First-principles data

orthorhombic intermetallic CoRhIn4 (Pmmm, orthorhombic), superlattice period 1 + 1 / DFT-PBEsol / volume per atom 20 Å^3/atom
tetragonal Pd2CaGeSi (P4/nmm, tetragonal) / DFT-r2SCAN / mass density 6.489 g cm⁻³ / mean nearest-neighbour (NN) spacing 2.591 Å / length of lattice vector a 4.206 Å / unit-cell parameter c 10.23 Å / Pd–neighbour distance averaged over the 4 closest atoms 2.486 Å
RbKNb2O6 (Amm2), 1 + 1 superlattice / evGW0@PBEsol / calculated energy band gap 4.2 eV
orthorhombic intermetallic W2IrRh (Pmma, orthorhombic), superlattice period 1 + 1 / DFT-PBEsol / heat of formation -0.3 eV/atom
trigonal Ga2Ti4GeC (P-3m1, trigonal), superlattice period 1 + 1 / SevenNet-0 (machine-learned potential) / shear modulus (VRH average) 40.82 GPa / E_Hill 110.4 GPa / frequency of the highest optical mode at Γ in the computed cell 539.1 cm-1 / Poisson's ratio νH in the Hill approximation 0.352 / vL (polycrystal) 5.624 km s⁻¹ / transverse acoustic velocity vT in polycrystalline form 2.686 km s⁻¹
monoclinic TaMoV2C2 (tantalum molybdenum vanadium carbide) (Pm, monoclinic) / AM05 / electronic DOS in a window of about ±0.4 eV centered on the Fermi energy 0.552 states/eV per atom
orthorhombic intermetallic Mn2Cu5Ni5 (Pmm2, orthorhombic), superlattice period 1 + 1 / DFT-HSE06 (remark: not the ground state; doubtful: it includes the strain energy of another functional's geometry) / heat of formation 0.0 eV/atom
tetragonal Pd2LaSbAs (P4/nmm, tetragonal) / DFT-HSE06 / volume per atom 21 Å^3/atom
tetragonal Ti4CO2N (P4/mmm, tetragonal), superlattice period 1 + 1 / SevenNet-0 (machine-learned potential) / elastic stiffness coefficient c44 37.56 GPa / Poisson's ratio νH in the Hill approximation 0.359 / vL (polycrystal) 7.556 km s⁻¹ / transverse acoustic velocity vT in polycrystalline form 3.542 km s⁻¹ / elastic Debye temperature θD 556.4 K
hexagonal CuCNSe (P63mc, hexagonal) / DFT-HSE06 / direction-averaged hole mass mh (harmonic mean) 0.583 m₀
DyAsO4 (I41/amd) / MACE-MPA-0 (machine-learned potential) / volume per atom 14 Å^3/atom [experimental value: volume 13.10 Å³/atom (diffraction)]
Ti2Zn3Rh3 (R-3m), 1 + 1 superlattice / DFT-r2SCAN / heat of formation -0.5 eV/atom
monoclinic SrMgO4 (strontium magnesium oxide) (C2, monoclinic) / DFT-HSE06 / calculated energy band gap 5.0 eV
orthorhombic AgCuP2N4 (P2221, orthorhombic), superlattice period 2 + 2 / DFT-r2SCAN (remark: doubtful) / direction-averaged hole mass mh (harmonic mean) 3.454 m₀
HfBiTe (hafnium bismuth telluride), ultrathin sheet, 2L, θ = 180°, Te atop Bi / r2SCAN+D3(BJ) / E_vac − EF 4.7 eV
Ta2Nb2FePt (Cmme), 1 + 1 superlattice / DFT (LDA) / electronic DOS in a window of about ±0.4 eV centered on the Fermi energy 0.989 states/eV per atom